Q: What does PET-OMat-S (machine-learned potential) give for ordered Mg0.5Cd0.5Se (P3m1) (remark: without LO-TO splitting)?
A: The top zone-centre optical mode is 262 cm-1.

Task: estimate the MACE-MPA-0 (machine-learned potential) result for HfRu5N6 (P-6m2) (remark: doubtful: it relaxed to a cell whose proportions differ from the given one's by over 8%; without LO-TO splitting).
Answer: top zone-centre optical mode 871 cm-1

Q: What does PET-MAD-S 1.6 (machine-learned potential) give for CdSiN2 (R3m) (+0.5% biaxial strain in the (0001) plane) (remark: without LO-TO splitting)?
A: The top zone-centre optical mode is 1067 cm-1.

Q: What does PET-OMat-S (machine-learned potential) give for Pt7Au (Fm-3m) (remark: without LO-TO splitting)?
A: The top zone-centre optical mode is 187 cm-1.

Task: estimate the SevenNet-0 (machine-learned potential) result for delafossite YCuO2 (R-3m) (+1% uniaxial strain along [0001]) (remark: without LO-TO splitting).
Answer: top zone-centre optical mode 677 cm-1

Task: estimate the PET-OMAD-S+D3(BJ) (machine-learned potential) result for Zn3Bi2S2Cl8 (C2/m) (remark: without LO-TO splitting).
Answer: top zone-centre optical mode 405 cm-1

Q: What does PET-OMat-S (machine-learned potential) give for In3SbSeTe5 (Cm) (remark: without LO-TO splitting)?
A: The top zone-centre optical mode is 179 cm-1.

As measured, AlN (F-43m) has a highest zone-centre phonon of 646 cm⁻¹ (film, infrared spectroscopic ellipsometry).
Task: estimate the PET-OMat-S+D3(BJ) (machine-learned potential) result for AlN (F-43m) (remark: without LO-TO splitting).
Answer: top zone-centre optical mode 655 cm-1

Experiment gives unstrained LiOH (P4/nmm) a highest zone-centre phonon of 3678 cm⁻¹ (powder, infrared absorption).
Q: What does DFT (PBEsol) give for lithium hydroxide (R3m) (-3% uniaxial strain along [0001]) (remark: without LO-TO splitting)?
A: The top zone-centre optical mode is 3548 cm-1.

Q: What does PET-OMat-S (machine-learned potential) give for Au3CuNi2Sn2 (Amm2) (remark: without LO-TO splitting)?
A: The top zone-centre optical mode is 250 cm-1.

Q: What does PET-OMAD-S (machine-learned potential) give for titanium(II) sulfide (P-6m2) (-1% uniaxial strain along [0001]) (remark: without LO-TO splitting)?
A: The top zone-centre optical mode is 396 cm-1.

Task: estimate the DFT (PBEsol) result for Ag2PbAsI (P3m1) (+0.75% biaxial strain in the (0001) plane) (remark: without LO-TO splitting).
Answer: top zone-centre optical mode 193 cm-1

Q: What does GFN1-xTB (tight binding) give for Ge5Si7 (P3m1) (remark: without LO-TO splitting)?
A: The top zone-centre optical mode is 425 cm-1.

Measurements on unstrained CaSO4 (Cmcm) find a highest zone-centre phonon of 1160 cm⁻¹ (Raman).
Q: What does DFT (PBEsol) give for anhydrite (calcium sulphate) (Cmcm) (+1% biaxial strain in the (100) plane, other dimensions held) (remark: without LO-TO splitting)?
A: The top zone-centre optical mode is 1096 cm-1.

Experimentally, Si0.5Ge0.5 (diamond-type random alloy, Fd-3m) has a highest zone-centre phonon of 490 cm⁻¹ (film, 300 K, Raman scattering).
Q: What does DFT (r2SCAN) give for 2H-Si0.5Ge0.5 (-2.25% uniaxial strain along [1-100]) (remark: without LO-TO splitting)?
A: The top zone-centre optical mode is 424 cm-1.

Q: What does DFT (PBEsol) give for ordered CsI0.5Br0.5 (P4/mmm) (remark: without LO-TO splitting)?
A: The top zone-centre optical mode is 78 cm-1.

Q: What does GFN1-xTB (tight binding) give for CuPt-ordered Ga0.5Al0.5As (-1.5% uniaxial strain along [1-100]) (remark: without LO-TO splitting)?
A: The top zone-centre optical mode is 329 cm-1.

Task: estimate the DFT (LDA) result for LaIn3 (Pm-3m) (remark: without LO-TO splitting).
Answer: top zone-centre optical mode 150 cm-1

Task: estimate the SevenNet-l3i5 (machine-learned potential) result for V2InO4 (Fd-3m) (remark: not the ground state; without LO-TO splitting).
Answer: top zone-centre optical mode 568 cm-1

Task: estimate the r2SCAN+rVV10 result for MoSeTe (R3m) (+6.75% shear strain between [1-100] and [11-20]) (remark: without LO-TO splitting).
Answer: top zone-centre optical mode 320 cm-1

Q: What does PET-OMAD-S (machine-learned potential) give for half-Heusler NbCoSb (+0.8% biaxial strain in the (001) plane) (remark: without LO-TO splitting)?
A: The top zone-centre optical mode is 219 cm-1.

Q: What does MACE-MPA-0 (machine-learned potential) give for AuPdPtSn (F-43m) (remark: without LO-TO splitting)?
A: The top zone-centre optical mode is 136 cm-1.

Task: estimate the PET-OMAD-S (machine-learned potential) result for In5GaAs6 (P31m) (remark: without LO-TO splitting).
Answer: top zone-centre optical mode 237 cm-1

Measurements on unstrained CaF2 (fluorite, Fm-3m) find a highest zone-centre phonon of 323 cm⁻¹ (single crystal, 300 K, Raman spectroscopy).
Q: What does DFT (r2SCAN) give for cubic calcium fluoride (-1% biaxial strain in the (111) plane) (remark: without LO-TO splitting)?
A: The top zone-centre optical mode is 333 cm-1.